DFT results

L21 Ni2CuSn, uniaxially strained by +1% along [110]
functional: DFT-r2SCAN
atomic volume: 13.0 Å³ per atom
observed: unstrained Ni2CuSn (Fm-3m): volume = 13.05 Å³/atom (diffraction)

KLi2Ag3O6 (C2/m)
functional: DFT-HSE06
calculated smallest direct gap: 2.066 eV

Pb2HgSeTe2 (I4/mmm, no. 139)
functional: AM05+U+SOC
N(E) within ~0.2 eV of E_F: 0.212 states/eV per atom

KNCO (R3m, no. 160)
functional: DFT (LDA)
⟨ε_∞⟩: 2.084
mean long-wavelength refractive index: 1.444
birefringence (n_e − n_o): 0.228

ZnSnS3 (R-3, no. 148)
functional: MACE-MPA-0 (machine-learned potential)
polycrystalline shear modulus in the Voigt-Reuss-Hill approximation: 12.36 GPa
modulus of elasticity (Hill average): 32.41 GPa
elastic tensor component C11: 111.8 GPa
elastic tensor component C12: 46.27 GPa
elastic tensor component C13: 4.95 GPa
elastic tensor component C33: 20.38 GPa

ZnGaNO (Pca21, no. 29), uniaxially strained by +3% along [100]
functional: DSH
calculated smallest direct gap: 3.019 eV

perovskite Ti3AlN, +1.5% equibiaxial strain in (111)
functional: PET-OMAD-S (machine-learned potential)
atomic volume: 13.8 Å³ per atom

Pd2Si (P-62m), -0.75% uniaxial strain along [11-20]
functional: SevenNet-0 (machine-learned potential)
strain energy per atom: 0.155 meV per atom
axial stress under uniaxial loading (tensile positive): -0.453 GPa

MnO4 (P2/m), spins alternating (100) planes
functional: DFT (LDA)
calculated E_gap: 0.00 eV

Sc2HfZr2Co2 (P1, no. 1)
functional: DFT-HSE06
calculated E_gap: 0.00 eV

Pt2Se3 (R-3m, no. 166)
functional: DFT-HSE06
remark: doubtful: it includes the strain energy of another functional's geometry
formation enthalpy: -0.23 eV atom⁻¹

ZrCo2Sb2 (P-3m1, no. 164), under 1.5 GPa pressure
functional: DFT-r2SCAN
cell length a: 4.307 Å
unit-cell edge length c: 5.604 Å
volumetric mass density: 8.349 g/cc
average nearest-neighbour interatomic distance: 2.579 Å
minimum first-shell distance around Sb: 2.526 Å
longest Sb bond length in the first coordination shell: 2.633 Å

MnAu2Sn (Fm-3m, no. 225), uniaxially strained by +1.5% along [111]
functional: DFT (LDA)
m_L (most magnetic element): 0.003 μ_B
strain energy per atom: 0.805 meV per atom
axial stress under uniaxial loading (tensile positive): 1.041 GPa

ZrS2 (zirconium(IV) sulfide) (P63mc, no. 186)
functional: SCAN
conduction-band effective mass: 0.72 mₑ

MnFeIr2Co2In2 (P-4m2, no. 115), P-4m2 configuration, 67% heteroatomic pairs
functional: DFT-r2SCAN
N(E) within ~0.4 eV of E_F: 0.638 states/eV per atom
spin polarization P close to the Fermi level: -26.19 %
maximum site-projected spin moment: 3.770 μ_B
energy measured from that of the P-4m2 ordering with an unlike-pair fraction of 100%: 60.97 meV per atom

Ti3Rh6SnGe2 (Immm)
functional: DFT-HSE06
atomic volume: 14.4 Å³ per atom

GaAl2P3 (P3m1, no. 156)
functional: DFT-HSE06
calculated E_gap: 2.30 eV

La2CoAlO6 (R-3, no. 148)
functional: HSE12
calculated smallest direct gap: 4.832 eV

InB3N2P2 (Pmm2, no. 25), +1.5% equibiaxial strain in (010)
functional: r2SCAN+rVV10
cell length a: 3.110 Å
unit-cell parameter b: 6.678 Å
unit-cell edge length c: 5.591 Å
volumetric mass density: 3.392 g/cc
average nearest-neighbour interatomic distance: 1.735 Å
minimum first-shell distance around N: 1.407 Å

TiSOCl6 (P-1)
functional: HSEsol
calculated smallest direct gap: 3.695 eV

AgPtCu2 (P2/c), -1% biaxial strain in the (001) plane
functional: PET-MAD-S 1.6 (machine-learned potential)
strain energy per atom: 2.453 meV per atom
average in-plane stress (tensile positive): -2.881 GPa

HfGeO4 (hafnium germanate) (I-4m2, no. 119)
functional: DFT-r2SCAN
bulk modulus B_0: 195 GPa
observed: HfGeO4 (I41/a): bulk modulus = 242 GPa

CuFeBi (P4/nmm, no. 129), uniaxially strained by +0.8% along [001]
functional: DFT-r2SCAN
N(E) within ~0.2 eV of E_F: 0.405 states/eV per atom
spin polarization P close to the Fermi level: -23.27 %
maximum site-projected spin moment: 2.962 μ_B
m_L (most magnetic element): 0.098 μ_B
strain energy per atom: 0.227 meV per atom
axial stress under uniaxial loading (tensile positive): 0.340 GPa

Ba3AsClBr2 (P4/mmm, no. 123)
functional: revPBE0
calculated smallest direct gap: 2.361 eV